Compound, Space group, Case, Method, Remark, Result, measured
ZrSeS4, "P2/m, #10", -, HSE06+D3(BJ), -, calculated energy band gap 1.36 eV, -
ordered GaP0.25As0.25Sb0.5, "I-42m, #121", -, PET-OMat-S (machine-learned potential), -, E_f -0.21 eV per atom, -
Na8Mo2N4SO3, P1, at 7.5 GPa, sX-LDA, -, calculated energy band gap 3.20 eV, -
ordered In0.875Al0.125N, "Amm2, #38", -, PET-MAD-S 1.6 (machine-learned potential), -, volume per atom 14.9 Å^3/atom, -
TaFe2S4, "Cm, #8", at the lattice parameters of VFe2S4, PBEsol+DMFT, -, calculated energy band gap 0.00 eV, -
Ta4AlGe, I422, -, PET-OMAD-S (machine-learned potential), -, E_f -0.29 eV per atom, -
Al2CoCu2, "I4/mmm, #139", -, DFT-PBEsol, -, lattice parameter along the a axis 2.926 angstrom; c 13.84 angstrom; D_calc 6.729 g/cm3; average nearest-neighbor distance 2.479 angstrom, -
Sc2S2Te, "I4/mmm, #139", -, DFT (r2SCAN), doubtful, electron band mass 0.29 m0, -
Co4NiCu, "P-6, #174", -, DFT-PBEsol, -, Voigt–Reuss–Hill shear modulus 98.37 GPa; aggregate Young's modulus Y (VRH) 257.7 GPa; c11 369.5 GPa; c12 185.5 GPa; c13 126.0 GPa; c33 421.1 GPa, -
SnZrBr6, "C2/m, #12", -, rev-vdW-DF2, -, K0 18 GPa, -
RuMo4Ni, "P3m1, #156", at 10 GPa, DFT (r2SCAN), -, mean density of states in a window of roughly ±0.2 eV centred on EF 0.859 states/eV per atom, -
FeSn4, P4/mcc, -, rVV10, -, mean density of states in a window of roughly ±0.4 eV centred on EF 0.610 states/eV per atom, -
Fe3PtNi2, "P3m1, #156", -, HISS, -, calculated energy band gap 0.00 eV, -
ZnS, P63mc, at 10 GPa, Stillinger-Weber (force field), -, volume per atom 18.4 Å^3/atom, "ZnS (10-layer polytype, P63mc) at ambient pressure: volume 19.76 Å³/atom (diffraction)"
TiVN2, C2/m, -0.75% uniaxial strain along [001], DFT (r2SCAN), -, volume per atom 9.1 Å^3/atom, -
CaMgPH, "R-3m, #166", "biaxial ε∥ = +2%, (0001) plane", HLE17, -, electron band mass 0.57 m0, -